DFT results

compound & space group & case & theory & result & experimental value \\
\hline
orthorhombic lead zirconate & Amm2, #38 & -1.5% axial strain in the [001] direction & DFT (r2SCAN) & hole mass (harmonic mean over directions) 0.605 m_e; energy relative to the unstrained cell 1.506 meV/atom; uniaxial stress, positive in tension -2.204 GPa & - \\
tetragonal Mg3LiHg2 & P4/mmm, #123 & - & DFT-PBEsol & formation energy -0.26 eV/atom & - \\
hexagonal LiEuBi & P6_3/mmc, #194 & - & r²SCAN+SOC & computed band gap 0.00 eV & - \\
monoclinic Y2GaAlN4 & C2/m, #12 & uniaxial strain ∥ [010]: +1%, transverse dimensions constant & PET-OMAD-S (machine-learned potential) & energy relative to the unstrained cell 1.171 meV/atom; uniaxial stress, positive in tension 3.090 GPa & - \\
monoclinic MgIn2Se2Te2 & C2, #5 & - & DFT-PBEsol & computed band gap 0.98 eV & - \\
trigonal VInSbF6 & P3, #143 & spin-parallel state & MS1 & magnetic moment 0.33 μB/atom & - \\
trigonal MgPb3Sn2Se6 & P3m1, #156 & - & DFT (r2SCAN) & volume 27.3 Å³/atom & - \\
orthorhombic Zr5TiGa2C2 & Amm2, #38 & - & MACE-MPA-0 (machine-learned potential) & bulk modulus 133 GPa & - \\
orthorhombic C2H6Cl5TaTe & Cmc2_1, #36 & - & SevenNet-0+D3(BJ) (machine-learned potential) & volume 17.4 Å³/atom & volume = 17.25 Å³/atom (100 K, diffraction) \\
tetragonal NiIn4Ag & P4/mmm, #123 & - & MACE-MPA-0 (machine-learned potential) & volume 21.3 Å³/atom & - \\
Cs2NiRhS4 & P2/c & - & hybrid DFT (HSE06) & magnetic moment 0.12 μB/atom & - \\
tetragonal BaBi2PdO5 & P4/mbm, #127 & - & Hartree-Fock & median energy of the optical transitions 14.89 eV & - \\